Compound	Symmetry	System	Functional	Result	experiment
ZnSc2GeN4	#121	-	hybrid DFT (HSE06)	theoretical minimum vertical band gap 4.068 eV	-
Ni4Ga3Ge	R3	-	MACE-MPA-0 (machine-learned potential)	elastic tensor component C44 62.13 GPa; ν_VRH 0.324; longitudinal acoustic velocity (polycrystalline average) 5.213 km/s; transverse acoustic velocity v_T in polycrystalline form 2.662 km/s; Θ_D (elastic) 380.5 K	-
Ni3Al	I4/mmm	-	r2SCAN+SOC	theoretical band gap 0.0 eV	Ni3Al (phase not stated): band gap 0 eV (metallic, no gap)
Sc3Ag3VTe8	#166	-	DFT (r2SCAN)	DOS within ~0.4 eV of E_F 0.362 states/eV per atom; spin polarisation in the vicinity of the Fermi level 30.29 %; largest local magnetic moment (spin contribution) 1.846 Bohr magnetons	-
C6H14N4O4Te2	#2	-	HSE06+D3(BJ)	theoretical minimum vertical band gap 2.700 eV	-
Ti3AlN2 MAX phase	-	-	PBEsol+DMFT	max. long-lived d moment (PM state) 0.109 Bohr magnetons; instantaneous d-shell moment (maximum over sites) 1.534 Bohr magnetons; m*/m_band 1.178	-
In5Al3P4Sb4	#160	-0.8% equibiaxial strain in (0001)	PET-OMat-S+D3(BJ) (machine-learned potential)	E(ε) − E(0) 1.144 meV/atom; average of the two in-plane principal stresses (tension taken as positive) -0.832 GPa	-
Nb6MoRu	#139	-	DFT (LDA)	DOS within ~0.2 eV of E_F 0.649 states/eV per atom	-
Mg2Zn2S3Te	R3m	on the lattice of Mg2Cd2S3Te	revM11	theoretical band gap 6.3 eV	-
BaMgF4	Cmcm	-	B1WC	theoretical minimum vertical band gap 9.027 eV	BaMgF4 (Cmc21): optical gap 9.5 eV (absorption onset from transmission and excitation spectra)
YTaO4	#36	-	LDA (VWN)	theoretical minimum vertical band gap 3.744 eV	YTaO4 (C2/c): band gap 5.0 eV (transmittance)
Li2SnF6	P-31m	on the lattice of Li2PbF6	SevenNet-0 (machine-learned potential)	shear modulus (VRH average) 25.50 GPa; Young's modulus E in the Hill approximation 63.29 GPa; elastic tensor component C11 72.69 GPa; elastic tensor component C12 21.26 GPa; elastic tensor component C13 24.07 GPa; elastic tensor component C33 83.21 GPa	-
Ca6SO2F6	P-31m	-	rVV10	CBM effective mass 0.50 m₀	-
Ba2AlNbO6	Fm-3m	+2% biaxial strain in the (111) plane	DFT (r2SCAN)	theoretical band gap 3.3 eV	-
Ni3Pb4	C2/m	on the lattice of Ni3Sn4	DFT-PBEsol	DOS within ~0.2 eV of E_F 0.460 states/eV per atom	-
FePt4Zn	P4/mmm	-1.5% biaxial strain in the (001) plane	DFT (LDA)	magnetization M 0.6 μ_B/atom	-